DFT results

| Compound | Symmetry | System | experiment | Functional | Result |
|---|---|---|---|---|---|
| Pb5Se4Te | C2/m | at 0.5 GPa | - | r²SCAN | unit cell dimension a 14.60 Å; length of lattice vector b 4.404 Å; lattice constant c 10.79 Å; ρ_calc 8.136 g/cm^3; mean nearest-neighbor separation 3.079 Å; average nearest-neighbor distance at the 6-coordinate Pb site 3.116 Å |
| Na2VAlO4 | C2/m | nonmagnetic calculation | - | GGA-PBE | unit cell dimension a 10.98 Å; length of lattice vector b 2.863 Å; lattice constant c 5.194 Å; ρ_calc 3.880 g/cm^3; mean nearest-neighbor separation 2.059 Å |
| MgFeO2 | R-3m | +1% uniaxial strain along [1-100] | - | GGA-PBE | unit cell dimension a 3.009 Å; lattice constant c 15.14 Å; ρ_calc 4.736 g/cm^3; mean nearest-neighbor separation 2.118 Å; shortest Mg nearest-neighbour distance 2.098 Å; longest center-to-vertex distance in the Mg coordination polyhedron 2.112 Å |
| AlSn | C2/m | - | - | GGA-PBE | unit cell dimension a 5.967 Å; length of lattice vector b 5.690 Å; lattice constant c 5.971 Å; ρ_calc 5.188 g/cm^3; mean nearest-neighbor separation 2.821 Å; β (conventional cell) 113.1 ° |
| Ca2AlTaO6 | I4/m | at 16 GPa | - | DFT-LDA | unit cell dimension a 5.162 Å; lattice constant c 7.543 Å; ρ_calc 6.346 g/cm^3; mean nearest-neighbor separation 1.941 Å; shortest O nearest-neighbour distance 1.830 Å; longest center-to-vertex distance in the O coordination polyhedron 1.938 Å |
| MgCdTe2 | P3m1 | uniaxial strain ∥ [11-20]: -1.5% | - | DFT-LDA | unit cell dimension a 4.536 Å; lattice constant c 7.418 Å; ρ_calc 4.980 g/cm^3; mean nearest-neighbor separation 2.763 Å; shortest Cd nearest-neighbour distance 2.777 Å; longest center-to-vertex distance in the Cd coordination polyhedron 2.783 Å |
| rhombohedral AgBiSe2 | R-3m | - | a = 4.165, c = 19.793 Å (diffraction); AgBiSe2 (P-3m1): density = 7.95 g/cm³ (300 K, X-ray density) | GGA-PBE | unit cell dimension a 4.198 Å; lattice constant c 19.86 Å; ρ_calc 7.802 g/cm^3; mean nearest-neighbor separation 2.912 Å; shortest Ag nearest-neighbour distance 2.888 Å; longest center-to-vertex distance in the Ag coordination polyhedron 2.888 Å |
| Ga2BP3 | Imm2 | -1.5% biaxial strain parallel to (001) | - | GGA-PBEsol | unit cell dimension a 3.535 Å; length of lattice vector b 10.69 Å; lattice constant c 5.255 Å; ρ_calc 4.068 g/cm^3; mean nearest-neighbor separation 2.092 Å; shortest Ga nearest-neighbour distance 2.305 Å |
| CuMn2AsSe4 | Cm | -1% biaxial strain parallel to (001) | - | GGA-PBEsol | unit cell dimension a 13.75 Å; length of lattice vector b 3.990 Å; lattice constant c 6.522 Å; ρ_calc 5.251 g/cm^3; mean nearest-neighbor separation 2.401 Å; shortest Mn nearest-neighbour distance 2.403 Å |
| W3TaS4Se4 | P3m1 | - | - | PBE+D3(BJ) | unit cell dimension a 3.252 Å; lattice constant c 24.82 Å; ρ_calc 8.597 g/cm^3; mean nearest-neighbor separation 2.476 Å; shortest S nearest-neighbour distance 2.419 Å; longest center-to-vertex distance in the S coordination polyhedron 2.441 Å |
| Pb2HfNbO6 | P4/mmm | at 5 GPa | - | GGA-PBE | unit cell dimension a 4.079 Å; lattice constant c 8.175 Å; ρ_calc 9.545 g/cm^3; mean nearest-neighbor separation 2.199 Å |
| InB2P3 | R3 | +1% biaxial strain parallel to (11-20) | - | GGA-PBE | unit cell dimension a 6.146 Å; lattice constant c 18.21 Å; ρ_calc 3.865 g/cm^3; mean nearest-neighbor separation 2.079 Å; shortest P nearest-neighbour distance 1.919 Å; longest center-to-vertex distance in the P coordination polyhedron 2.537 Å |